Compound & System & Theory & Result & lab value \\
\hline
rocksalt CdTe & - & r2SCAN & atomic volume 27.9 Å3/atom & CdTe (F-43m): volume = 34.01 Å³/atom (diffraction) \\
BiSbTe$_3$ & sheet & PET-MAD-S 1.6+D3(BJ) (machine-learned potential) & ΔE$_f$ -0.15 eV per atom & - \\